Simulation summary

BeMgSe2 (P-4m2) by DFT-LDA (remark: without LO-TO splitting) → top optical phonon 517 cm⁻¹
IrRu (C2/m) by r²SCAN → volume 13.8 Å³ per atom
CaH4O2Br2 (C2/m) by vdW-DF-cx → theoretical smallest direct gap 5.122 eV
Ti4ZnPt (Cmmm) by r2SCAN+SOC → density of states within about 0.4 eV of the Fermi level 0.762 states/eV per atom, energy of mixing from Ti2Pt and Ti2Zn in the I4/mmm structure -0.792 meV/atom
CaAg3Si2 (Cmmm) by HSE (remark: without LO-TO splitting) → top optical phonon 284 cm⁻¹
Li3N (Pm-3m), uniaxial [001] strain of +3% by GGA-PBEsol (remark: without LO-TO splitting) → top optical phonon 690 cm⁻¹
ZrTe2 (R-3m) by HSE → theoretical band gap 0.00 eV
AgInSe2 (P-4m2), on the lattice of AgGaSe2 by HISS → theoretical band gap 1.40 eV [measured: unstrained AgInSe2 (chalcopyrite, I-42d): band gap 1.23 eV (200 K, optical absorption)]
Ba3Sr (P-6m2) by GGA-PBEsol (remark: without LO-TO splitting) → top optical phonon 83 cm⁻¹
Ta3Mo2Rh (P4/mmm) by HSE → density of states within about 0.4 eV of the Fermi level 0.462 states/eV per atom
Sc2GaCu3O6 (C2/m) by PET-MAD-S 1.6 (machine-learned potential) → transverse speed of sound in a polycrystal 3.220 km/s, elastic Debye temperature 468.7 K
Ta4Nb4MnFe (Cmmm), uniaxial [010] strain of +2.4% by GGA-PBEsol → density of states within about 0.2 eV of the Fermi level 0.761 states/eV per atom, uniaxial stress, positive in tension 5.832 GPa
Ta3Ga (Pm-3n) by GGA-PBEsol → energy of formation -0.10 eV per atom
Ba4SiGeO8 (Pmn21), at 4 GPa by PBE0-1/3 → theoretical band gap 7.99 eV
Mg3V2O8 (Cmce), +1% biaxial strain in the (001) plane by GAM → volume 11.6 Å³ per atom
MgZnSSe (R3m), +1.5% biaxial strain in the (10-10) plane by r²SCAN → lowest optical phonon at the zone centre (negative if imaginary) 41.77 cm⁻¹, mean electronic relative permittivity 4.922, long-wavelength refractive index (mean over directions) 2.219
Li5PS (P4/mmm) by BEEF-vdW → hole mass (harmonic mean over directions) 0.459 m_e
Ga6PAs5 (P3m1) by r²SCAN (remark: without LO-TO splitting) → top optical phonon 366 cm⁻¹
EuZn3In (I4mm) by GGA-PBEsol → energy of formation -0.28 eV per atom
MgSe (P42/mnm), +1.6% biaxial strain in the (100) plane by GGA-PBEsol → static permittivity 7.2
Y2Ru2Ga (Immm) by SevenNet-0 (machine-learned potential) → energy of formation -0.56 eV per atom
TiCuAl2 (I-4m2) by HSEsol → density of states within about 0.2 eV of the Fermi level 0.590 states/eV per atom, mean Fermi velocity 4.856 10⁵ m/s, shear modulus (Hill average) 59.76 GPa, Young's modulus (Hill average) 154.1 GPa, Poisson's ratio (Hill average) 0.289, longitudinal speed of sound in a polycrystal 6.528 km/s
Na2Fe2OTe2 (I4/mmm), on the lattice of Na2Fe2OSe2 by GGA-PBEsol → density of states within about 0.2 eV of the Fermi level 0.755 states/eV per atom, spin polarisation near the Fermi level -11.36 %, largest spin moment on one atom 2.580 μB
Sc2GeTe (R3m) by GGA-PBEsol → resistivity at 300 K 32.5 μΩ cm